| Formula | Symmetry | Functional | Mean atomic volume [Å^3/atom] | expt. |
|---|---|---|---|---|
| GaSe | R-3m | HSE06 | 34.9 | GaSe (P63/mmc): volume = 24.24 Å³/atom (diffraction) |
| LaGaN2 | P3121 | r²SCAN | 15.2 | - |
| Cs3Ge | I-43m | r²SCAN | 96.8 | - |
| Ni3Be2Si4 | Imm2 | r²SCAN | 12.2 | - |
| K4CdBi2 | R-3m | r²SCAN | 47.1 | - |
| Ca2Al3 | Fdd2 | r²SCAN | 24.5 | - |
| Sr8Be2GeSi5B4O28 | P2 | r²SCAN | 12.3 | - |
| NaPrSnSe3 | P3m1 | r2SCAN+rVV10 | 27.7 | - |